Calculations on a freestanding sheet of Pd1 S3 Se3 Ta2 in Cm (1-layer) with PBE+D3(BJ) (remark: doubtful) yield a work function Φ of 5.32 eV. Calculations on a neutral S-on-Se antisite defect (site 1 of 2) in S1 Se1 Zn2 in P3m1 (32-atom simulation cell, with respect to the elemental phases) with LDA (remark: doubtful: it includes the strain energy of another functional's geometry) yield a formation enthalpy of -0.41 eV. With PBEsol, we obtain for the (100) surface plane of Ge1 Hf1 Si3 Ti1 in C2 (8.6 Å thin film) an average nearest-neighbor distance ⟨dNN⟩ of 2.560 angstrom, a vertical distance between the film's topmost and bottommost nuclei of 6.457 angstrom and a shortest interatomic contact of 2.484 angstrom. Calculations on a neutral missing Al atom (11-fold site) in Al3 Pt2 in P3̄m1 (-0.8% biaxial strain in the (0001) plane, 45-atom supercell) with r2SCAN yield a DOS near EF (about ±0.4 eV) of 0.214 states/eV per atom. With SevenNet-0 (machine-learned potential), we obtain for a neutral Sn vacancy in A15 Nb3Sn in Pm-3n (32-atom cell, Sn-rich) a formation enthalpy of 3.63 eV. With PBEsol, we obtain for a neutral In-on-Al antisite defect in Al1 Ga1 In2 O6 in R3 (40-atom host supercell) an average displacement of first-nearest-neighbor atoms away from the defect site of 0.167 angstrom and a max. displacement of host atoms of 0.206 angstrom. Calculations on Se3 Te1 Zn4 in P1 with TASK yield a harmonic average of the effective mass of holes over crystal directions of 0.372 m_e. With PBEsol, we obtain for the (100) surface of TaSiAs in P4/nmm (8.7 Å film) a work function Φ of 4.65 eV. With HSE06, we obtain for the (010) surface plane of Bi2 S3 Sb2 Te3 in Cm (6.2 Å thin film) (remark: doubtful: the cell's symmetry or starting geometry may have kept it from a lower structure) an electron affinity (EA) of 4.52 eV. Calculations on the (001) surface of rock-salt SnSe in Fm-3m (11.9 Å film) with PBE yield a VBM depth below vacuum of 4.32 eV. In experiments on SnSe (orthorhombic (GeS-type, Pnma)), the ionisation energy is 4.92 eV ((100) face, XPS secondary cut-off). Calculations on a neutral Mo vacancy (next to 8 Mo) in Mo7W in Im-3m (32-atom cell) with PBEsol yield a DOS near EF (about ±0.4 eV) of 0.656 states/eV per atom. With HSE06@PBE, we obtain for a neutral Sn-on-Ge antisite defect in Ge1 O8 Si1 Sn2 in Pm (48-atom host supercell) a calculated widest band gap in the vicinity of the Fermi level of 3.542 eV and a calculated energy separation between the highest filled and lowest empty states of 3.542 eV. Calculations on Li3 N4 Na1 Nb1 Sc1 in Pm with PBEsol yield a density ρ of 3.555 g cm⁻³, an average nearest-neighbor distance ⟨dNN⟩ of 2.053 angstrom, an a of 5.502 angstrom, a unit-cell parameter b of 3.177 angstrom, a unit-cell parameter c of 6.353 angstrom and a lattice parameter β (conventional cell) of 90.11 °. With r2SCAN+rVV10, we obtain for the (001) surface plane of In1 N2 Y1 in I4₁/amd (9.4 Å thin film) a VBM depth below vacuum of 3.93 eV. With HSE06@PBE, we obtain for the (010) surface plane of Mg1 O2 Sn1 in P2₁/m (5.3 Å thin film) a calculated minimum direct band gap of 2.393 eV. With PBEsol, we obtain for the (110) surface plane of MnTe (manganese monotelluride) in Fm3̄m (7.9 Å thin film) (remark: not the ground state) a magnetic moment per atom of 2.25 μB per atom.